DFT results

an optimally tuned hybrid (PBE-based) predicts that defect chalcopyrite cadmium thioaluminate has a SR exact-exchange weight from optimal tuning of 35.1 % and a second central moment of the Wannier function used in the tuning procedure of 2.03 Å².

r²SCAN predicts that Rb₂LaClF₄ in P4/mmm, tetragonal has an electronic contribution to the dielectric constant from r2SCAN of 2.34.

HSEsol predicts that lautite (CuAsS) in Pnma, orthorhombic has a cell volume per atom of 18.9 Å^3/atom. Experiment gives it a volume of 19.35 Å³/atom (298 K, diffraction).

r²SCAN+rVV10 gives ZrMn₄Ga₂Sn in I4/mmm, tetragonal a ΔHf of -0.14 eV per atom.

HSE gives Cs₂HgO₂ in I4/mmm, tetragonal a ΔHf of -1.00 eV per atom.

HSE gives Cs₃Ca₂Br₇ in I4/mmm, tetragonal a calculated VBM–CBM gap of 5.63 eV.

r²SCAN predicts that LaPt₄Si₂ in P4₂/mnm, tetragonal has a ΔHf of -0.97 eV per atom.

r²SCAN predicts that CaIrPb in Pnma, orthorhombic has a theoretical density of 10.65 g/cc, an energy relative to competing phases of 127 meV atom⁻¹, a cohesive energy of the solid of 4.40 eV per atom and a density of states at the Fermi level of 0.55 per eV per atom.

the RPA on formation and cohesion (on PBEsol's orbitals) predicts that ZrIrSb in F4̄3m, cubic (remark: from hcp Zr) has a formation energy E_f at the RPA level of -1.04 eV per atom.

r²SCAN+rVV10 gives Li2SnF6 in P-31m a ΔHf of -3.03 eV per atom.

r²SCAN predicts that UFeNiSi₂ in P4/nmm, tetragonal has a min(E_non-FM) − EFM of -64 meV per magnetic atom.

DD-RSH-CAM with spin-orbit coupling predicts that RbCdAs in P6₃/mmc, hexagonal has a calculated VBM–CBM gap of 0.47 eV.

r²SCAN+U gives NiMnFeF6 in Cm a cell volume per atom of 12.4 Å^3/atom.

r²SCAN gives LiYSi in P6̄2m, hexagonal a calculated VBM–CBM gap of 0.00 eV.

r²SCAN+rVV10 gives 2H-tin disulfide in P3̄m1, trigonal a shear modulus μ of 23 GPa and a tensile modulus of 56 GPa.

HSE06+D3 predicts that zirconium triselenide in P2₁/m, monoclinic has a calculated Eg^dir of 1.08 eV, a theoretical density of 6.07 g/cc and an energy relative to competing phases of -102 meV atom⁻¹.

r²SCAN predicts that TaIr7 in P4/mmm has a ΔHf of -0.31 eV per atom.

HSE predicts that Sr₄O₂TeSe in P4mm, tetragonal has a calculated VBM–CBM gap of 3.05 eV.

r²SCAN+D4 gives Bi₃O₄I in C2/c, monoclinic a calculated VBM–CBM gap of 2.81 eV.

r²SCAN gives aluminum oxyfluoride in Pmn2₁, orthorhombic a magnetic moment of 0.00 μ_B/atom.

r²SCAN gives Hf2Nb3Ir3 in P63/mcm a cell volume per atom of 17.8 Å^3/atom.

r²SCAN gives KNi(SeH)Se in P2₁/m, monoclinic a calculated VBM–CBM gap of 0.64 eV.

r²SCAN gives AgOsF₆ in R3̄, rhombohedral a magnetic moment of 0.00 μ_B/atom.

r²SCAN predicts that BeTaN₂ in P6₃mc, hexagonal has a theoretical density of 9.53 g/cc, a cohesive energy of the solid of 6.44 eV per atom and a density of states at the Fermi level of 0.44 per eV per atom.

HSE predicts that Ba₂VSi₂O₇Br in P4bm, tetragonal has a calculated Eg^dir of 3.56 eV and a theoretical density of 4.73 g/cc.

r²SCAN+rVV10 gives ordered KBa₀.₅Sr₀.₅As in P6̄m2, hexagonal a cell volume per atom of 31.1 Å^3/atom.

r²SCAN+D4 gives I2O5 in Fdd2 a magnetic moment of 0.00 μ_B/atom.

GGA-PBE gives ScCuSn in P6₃mc, hexagonal a bulk modulus B of 85 GPa.

r²SCAN predicts that CoOsO₂Cl₄ in C2/m, monoclinic (remark: the magnetic order is undecided) has a highest magnetic moment on any atom of 2.50 μB, a magnetization of 0.17 T and a min(E_non-FM) − EFM of 0.0 meV per magnetic atom.

r²SCAN+rVV10 predicts that Al(OH)2F·2H2O in Imm2 has a cell volume per atom of 7.5 Å^3/atom.

r²SCANh predicts that CuCrO4 in Cmcm has a highest magnetic moment on any atom of 0.74 μB, a magnetization of 0.00 T and a min(E_non-FM) − EFM of -2 meV per magnetic atom.

r²SCAN gives Mg₃Nb₆O₁₁ in P3̄m1, trigonal a ΔHf of -2.68 eV per atom.